Calculated properties

We ran r2SCAN meta-GGA on neutral V$_{\mathrm{Hf}}$ (site 1 of 2) in Hf$_3$ZrO$_8$ (hafnium zirconium oxide) in Amm2, No. 38 (supercell of 24 atoms) and found that its average outward relaxation of the first-neighbor shell around the defect is 0.035 Å and its maximum atomic displacement in the host lattice is 0.294 Å.
When GeSiO$_4$ in C2, No. 5 is calculated with SevenNet-0 (machine-learned potential), the formation energy from the elements is -2.25 eV per atom.
When SnSi$_2$Ge$_3$ in P3m1, No. 156 is calculated with DFT (PBEsol), the lattice parameter a is 4.055 Å, the unit-cell parameter c is 9.969 Å, the crystal density is 4.595 g/cm^3, the average nearest-neighbour interatomic distance is 2.437 Å and the d$_{min}$ (non-H atoms only) is 2.391 Å.
We ran DFT (PBEsol) on Sn$_3$N$_4$ (tin(IV) nitride) in I$\bar{4}$3d, No. 220 and found that its formation energy from the elements is 0.23 eV per atom.
We ran DFT (PBEsol) on neutral V$_{\mathrm{C}}$ in MAX-phase Mo$_2$GaC (supercell of 32 atoms) and found that its mean density of states in a window of roughly ±0.4 eV centred on E$_F$ is 0.529 states/eV per atom.
When a (100) slab of HfSnO$_4$ (hafnium tin oxide) in Cmmm, No. 65 (6.8 Å thick layer) is calculated with r2SCAN meta-GGA, the surface energy σ is 1.04 J/m2.
When a (001) slab of pyrite-type nickel disulfide in Pa$\bar{3}$, No. 205 (5.5 Å thick layer) is calculated with DFT (PBEsol), the surface energy σ is 0.36 J/m2.
When a (11$\bar{2}$0) slab of SnGeSe$_2$ in R3m, No. 160 (8.2 Å thick layer) is calculated with DFT (PBE), the average nearest-neighbour interatomic distance is 2.651 Å, the separation of the film's two opposite outermost atomic planes is 6.286 Å and the min. internuclear distance is 2.568 Å.
We ran DFT (PBEsol) on AlInPAs in I2$_1$2$_1$2$_1$, No. 24 and found that its atomic volume is 24.0 Å³ per atom.
We ran RPBE on a (11$\bar{2}$0) slab of ZnSnN$_2$ (zinc tin nitride) in P3m1, No. 156 (6.8 Å thick layer) (remark: doubtful: it includes the strain energy of another functional's geometry) and found that its surface energy σ is 1.10 J/m2.
We ran DFT-LDA on neutral H$_{\mathrm{i}}$ in δ-molybdenum mononitride in P6$_3$mc, No. 186 (supercell of 32 atoms) and found that its mean density of states in a window of roughly ±0.4 eV centred on E$_F$ is 0.401 states/eV per atom.
We ran DFT (PBEsol) on Ti$_2$CN in P$\bar{1}$, No. 2 and found that its mean density of states in a window of roughly ±0.4 eV centred on E$_F$ is 0.310 states/eV per atom.
We ran DFT (PBEsol) on FeB-type lanthanum monosilicide and found that its mean density of states in a window of roughly ±0.4 eV centred on E$_F$ is 0.808 states/eV per atom.
We ran DFT (PBE) on the (110) surface of B2 ScAg in Pm-3m (4.9 Å film) and found that its mean density of states in a window of roughly ±0.2 eV centred on E$_F$ is 1.263 states/eV per atom.
When a (10$\bar{1}$0) slab of WZ gallium(III) arsenide (10.3 Å thick layer) is calculated with r2SCAN meta-GGA, the average nearest-neighbour interatomic distance is 2.416 Å, the separation of the film's two opposite outermost atomic planes is 8.581 Å and the min. internuclear distance is 2.356 Å.
When cubic perovskite calcium zirconium oxide is calculated with rigid-ion Morse (force field), the atomic volume is 14.0 Å³ per atom. When it is measured, the volume is 12.99 Å³/atom (diffraction).
We ran r2SCAN meta-GGA on neutral Ta$_{\mathrm{Nb}}$ (site 2 of 2) in TaNb$_3$N$_4$ (tantalum niobium nitride) in P$\bar{6}$m2, No. 187 (supercell of 32 atoms) and found that its mean density of states in a window of roughly ±0.4 eV centred on E$_F$ is 0.171 states/eV per atom.
When a (100) slab of HfTiO$_4$ (hafnium titanate) in P2$_1$, No. 4 (14.8 Å thick layer) is calculated with HSE06 hybrid DFT, the EA is 4.48 eV.
When Cd2ZnO3 in C2/m is calculated with DFT (PBEsol), the formation energy from the elements is -1.14 eV per atom.
When Sb$_{\mathrm{Ge}}$ in GeSi$_3$ in P$\bar{4}$m2, No. 115 (substitution level 1/8) is calculated with DFT (PBEsol), the substitution energy is 0.87 eV.
When P substituting for Te in NbReS3Te in P3m1 (1 in 4) is calculated with rev-vdW-DF2 (remark: doubtful: the average over energy may be far from the value at the Fermi level itself, and can even change the other way), the mean density of states in a window of roughly ±0.4 eV centred on E$_F$ is 0.537 states/eV per atom.
We ran r2SCAN meta-GGA on neutral H$_{\mathrm{i}}$ in Al$_6$P$_5$As in Pmm2, No. 25 (supercell of 24 atoms) (remark: doubtful) and found that its total spin magnetic moment of the cell is 0.082 Bohr magnetons and its largest on-site spin moment is 0.010 Bohr magnetons.
We ran DFT (PBEsol) on Pt$_3$LiPd intermetallic in P2/m, No. 10 and found that its formation energy from the elements is -0.30 eV per atom.
When Zn$_{\mathrm{Al}}$ in BaAlGe (barium aluminum germanide) in P$\bar{6}$m2, No. 187 (ε$_{biaxial}$ = +2.25%, strain plane (0001) in the ordered-cell basis, doping level 1/8) is calculated with WC, the mean density of states in a window of roughly ±0.4 eV centred on E$_F$ is 0.534 states/eV per atom.